Simulation summary

* silver chromium aluminum sulfide AgCr4AlS8 in F-43m, neutral antisite Al on the Cr sublattice, 28-atom supercell, referenced to the pure elements: SCAN+rVV10 (remark: not the ground state; doubtful: it includes the strain energy of another functional's geometry) formation energy -0.47 eV
* RbCN4HO in P-1, P substituting for C, 1 in 6: DFT-PBEsol cell spin magnetic moment 1 μB, largest local spin magnetic moment μ_spin 0.133 μB
* yttrium scandium indium nitride Y3Sc2InN6 in C2/m, (100) facet, film 5.0 angstroms in thickness: DFT-HSE06 (remark: doubtful: it includes the strain energy of another functional's geometry) surface energy γ 2.97 J m⁻²
* EuCrO3, (001) film, about 8 Å thick: DFT-PBEsol (remark: not the ground state) unit-cell parameter a 5.384 Å, lattice constant b 7.587 Å, nearest-neighbor distance averaged over all atoms 1.970 Å, thickness t measured between outermost atomic centres 7.239 Å
* Hf2TiSe3Te3 in P3m1, neutral Te vacancy (site 3 of 3), 36-atom cell: DFT (LDA) density of electronic states g(E) within roughly 0.4 eV on either side of the Fermi level 0.402 states/eV per atom
* Sr2Sb2O7 weberite, neutral O vacancy (site 1 of 3), 44-atom host supercell: r2SCAN+D4 theoretical maximum gap around the Fermi energy 1.309 eV, theoretical energy gap between occupied and unoccupied states 1.309 eV [measured: undoped Sr2Sb2O7 (Imma): band gap 3.86 eV (powder, UV-vis diffuse reflectance)]
* Y-Ag-Al compound YAg4Al8 in C2/m, neutral Ag vacancy, 26-atom host supercell: DFT-r2SCAN density of electronic states g(E) within roughly 0.4 eV on either side of the Fermi level 0.288 states/eV per atom
* strontium calcium selenide Sr3CaSe4 in Pm-3m, Ba-for-Sr substitution, 1-in-12 replacement: MACE-MPA-0 (machine-learned potential) substitution energy E_sub 0.29 eV
* Ir-Cu-Zn compound Ir2CuZn5 in I4/mmm, neutral Zn vacancy (next to 4 Ir and 8 Zn), 32-atom host supercell: r2SCAN+SOC density of electronic states g(E) within roughly 0.4 eV on either side of the Fermi level 0.320 states/eV per atom
* CrMoCN in P3m1: DFT-r2SCAN unit-cell parameter a 2.800 Å, c lattice constant 10.82 Å, theoretical density 7.865 g/cm3, nearest-neighbor distance averaged over all atoms 2.082 Å, shortest interatomic distance 2.043 Å
* scandium iridium antimonide Sc6IrSb2 in P31m, neutral Sc vacancy (12-fold site), 27-atom host supercell: r2SCAN+SOC density of electronic states g(E) within roughly 0.4 eV on either side of the Fermi level 0.870 states/eV per atom
* Cd3Zn3SSe5 in P1, neutral Se vacancy (site 2 of 5), 24-atom supercell, referenced to the pure elements: vdW-DF3-opt1 (remark: doubtful: it includes the strain energy of another functional's geometry) formation energy 3.03 eV